Calculated properties

Ti7In2B12 (P-6m2); PBEsol; atomic volume: 10.1 Å³/atom
NbMoAs2S4 (P-1); r2SCAN; atomic volume: 21.1 Å³/atom
MgAl2As2 (P6_3/mmc); r2SCAN; atomic volume: 21.4 Å³/atom
Hf5In3N3 (R3m); r2SCAN; atomic volume: 16.6 Å³/atom
B2TeF6 (P3_121); r2SCAN+rVV10; atomic volume: 17.8 Å³/atom
ThSiS4 (I-42d); r2SCAN; atomic volume: 24.0 Å³/atom
Ca2Y2As2SeS (I4/mmm); r2SCAN+rVV10; atomic volume: 24.4 Å³/atom
Mg3Zr9O2 (P321); r2SCAN; atomic volume: 20.4 Å³/atom
K2AgVSe4 (Fddd); r2SCAN+rVV10; atomic volume: 28.0 Å³/atom; vs experiment: volume 28.67 Å³/atom (diffraction)
Ra2N (R-3m); r2SCAN+rVV10; atomic volume: 38.1 Å³/atom
Ba4PoS3 (C2/m); r2SCAN+rVV10; atomic volume: 35.6 Å³/atom
Cu2Au3Al12Si (C2/m); r2SCAN; atomic volume: 17.2 Å³/atom
open-framework Si (Si24); r2SCAN; atomic volume: 21.6 Å³/atom; vs experiment: Si (Fd-3m): volume 20.02 Å³/atom (300 K, diffraction)
Ca3Cu2Ga9 (Immm); r2SCAN; atomic volume: 18.1 Å³/atom
Zr7Se12S2 (P-3); r2SCAN+rVV10; atomic volume: 25.2 Å³/atom
Hf4TaN4 (I4/m); r2SCAN; atomic volume: 12.5 Å³/atom
Ca2AgCd3As4 (P-6m2); r2SCAN; atomic volume: 24.7 Å³/atom
B4ON3F (Pnma); r2SCAN+rVV10; atomic volume: 9.3 Å³/atom
Ba4PbO6 (R-3c); r2SCAN; atomic volume: 18.7 Å³/atom
BaGdB3C3F (Cmce); r2SCAN; atomic volume: 12.3 Å³/atom
HfTi2Al (Cmcm); r2SCAN; atomic volume: 17.9 Å³/atom
WPt3 (C2/m); r2SCAN; atomic volume: 15.2 Å³/atom
Si2OSeS2 (P-4n2); r2SCAN; atomic volume: 23.6 Å³/atom
Bi4MgO8 (P-1); r2SCAN; atomic volume: 15.2 Å³/atom
AgMgAsS3 (P2_13); r2SCAN; atomic volume: 22.2 Å³/atom
Cu6GaGe (P4/mmm); r2SCAN; atomic volume: 12.2 Å³/atom
Cu15TaNb4S20 (R3m); r2SCAN; atomic volume: 20.6 Å³/atom
Al2S3 (R3m); vdW-DF3-opt2; atomic volume: 19.4 Å³/atom
SnGe2Si (R3m); r2SCAN; atomic volume: 24.9 Å³/atom
Zn(OH)F (Pnma); HSE06; atomic volume: 9.6 Å³/atom; vs experiment: volume 9.38 Å³/atom (diffraction)
Ti6Sn4W3MoO32 (P1); r2SCAN; atomic volume: 11.4 Å³/atom
Ag2In2TeSe3 (C2); r2SCANh; atomic volume: 29.4 Å³/atom